Computed values

## Te [Pm-3m]
PET-OMat-S (machine-learned potential) results
mean atomic volume: 32.9 Å³/atom
measured: Te (P3121): volume 33.94 Å³/atom (diffraction)

## GeTiO4 [Cmmm]
DFT (PBEsol) results
mean atomic volume: 10.0 Å³/atom

## LaBi2FeO6 [R3], at a pressure of 20 GPa
DFT (PBEsol) results
mean atomic volume: 12.5 Å³/atom

## HgCdSe2 [P3m1]
Stillinger-Weber (force field) results
mean atomic volume: 27.9 Å³/atom

## Mn9InGa2 [P-62m]
PET-OMat-S (machine-learned potential) results
mean atomic volume: 12.7 Å³/atom

## W2MoSi6 [C2/m], -1% equibiaxial strain in (010)
r2SCAN meta-GGA results
mean atomic volume: 13.2 Å³/atom

## Ga5BP6 [P3m1]
PET-OMat-S (machine-learned potential) results
mean atomic volume: 19.3 Å³/atom

## Pt3PdGeSi3 [Pm], +1% equibiaxial strain in (010)
PET-MAD-S 1.6 (machine-learned potential) results
mean atomic volume: 15.5 Å³/atom